{"formula": "TaNbMo2Al12", "sg": "Pmmm", "xc": "revTPSS", "remark": "doubtful: it includes the strain energy of another functional's geometry", "heat of formation [eV atom⁻¹]": -0.3}
{"formula": "hexagonal GdAl3B3", "sg": "P63/mmc", "xc": "PBE+U", "heat of formation [eV atom⁻¹]": 0.1}
{"formula": "rutile (titania)", "xc": "PBE", "heat of formation [eV atom⁻¹]": -3.0, "lab value": "formation enthalpy -943.9 kJ/mol (298 K, CODATA review of thermochemical data)"}
{"formula": "monoclinic ordered CdS0.25Se0.25Te0.5", "sg": "Pm", "xc": "RPBE", "heat of formation [eV atom⁻¹]": -0.5}
{"formula": "VTiSi2", "sg": "Cmmm", "xc": "r2SCAN", "heat of formation [eV atom⁻¹]": -0.4}
{"formula": "orthorhombic ScVNb2O8", "sg": "C222", "xc": "MS2", "remark": "doubtful: it includes the strain energy of another functional's geometry", "heat of formation [eV atom⁻¹]": -3.0}
{"formula": "C54 titanium digermanide", "sg": "Fddd", "xc": "PBEsol", "heat of formation [eV atom⁻¹]": -0.5}
{"formula": "MgCdSn2O6", "sg": "R3", "xc": "PBE+D3(BJ)", "heat of formation [eV atom⁻¹]": -1.7}
{"formula": "rock-salt lutetium monosulfide", "xc": "MACE-MPA-0 (machine-learned potential)", "heat of formation [eV atom⁻¹]": -1.9, "lab value": "formation enthalpy -416.6 kJ/mol, or -2.159 eV/atom (powder, 298 K, Knudsen effusion mass spectrometry with Gibbs-Duhem integration)"}
{"formula": "tetragonal Sn5Cd3O8", "sg": "P4mm", "xc": "LDA", "remark": "doubtful: it includes the strain energy of another functional's geometry", "heat of formation [eV atom⁻¹]": -1.3}
{"formula": "monoclinic ordered Hf0.5Zr0.5O2", "sg": "P21", "xc": "PBEsol", "heat of formation [eV atom⁻¹]": -3.6}
{"formula": "KLaHf2O6", "sg": "Pmm2", "xc": "SevenNet-l3i5 (machine-learned potential)", "heat of formation [eV atom⁻¹]": -3.3}
{"formula": "rhombohedral Ta3WVC5", "sg": "R3m", "xc": "r2SCAN", "remark": "doubtful: it includes the strain energy of another functional's geometry", "heat of formation [eV atom⁻¹]": -0.5}
{"formula": "WMo3S6Se2", "sg": "Pm", "xc": "LDA", "remark": "doubtful: it includes the strain energy of another functional's geometry", "heat of formation [eV atom⁻¹]": -1.0}
{"formula": "calcite-type aluminum orthoborate", "xc": "LDA", "remark": "doubtful: it includes the strain energy of another functional's geometry", "heat of formation [eV atom⁻¹]": -3.2}
{"formula": "trigonal ordered Ge0.625Si0.375", "sg": "P3m1", "xc": "RPBE", "remark": "doubtful: it includes the strain energy of another functional's geometry", "heat of formation [eV atom⁻¹]": 0.0}
{"formula": "monoclinic Au2Ag3In5Sn2", "sg": "Cm", "xc": "PBEsol", "heat of formation [eV atom⁻¹]": 0.0}
{"formula": "SrLa2P2Cl2", "sg": "Cc", "xc": "PET-MAD-S 1.6 (machine-learned potential)", "heat of formation [eV atom⁻¹]": -2.1}
{"formula": "rhombohedral ScIn2GaO6", "sg": "R3", "xc": "PBEsol", "heat of formation [eV atom⁻¹]": -2.2}
{"formula": "CoNiTi2O6", "sg": "R3", "xc": "PBE", "heat of formation [eV atom⁻¹]": -2.1}
{"formula": "triclinic YSc2In2N5", "sg": "P-1", "xc": "PBEsol", "heat of formation [eV atom⁻¹]": -1.1}
{"formula": "cubic Dy3Co3As4", "sg": "I-43d", "xc": "PBE", "heat of formation [eV atom⁻¹]": -0.7}
{"formula": "LaBiSc2O6", "sg": "P3m1", "xc": "PBEsol", "remark": "doubtful: it includes the strain energy of another functional's geometry", "heat of formation [eV atom⁻¹]": -2.9}
{"formula": "Ti4IrNi3Si4", "sg": "Pm", "xc": "optB86b-vdW", "remark": "doubtful: it includes the strain energy of another functional's geometry", "heat of formation [eV atom⁻¹]": -0.9}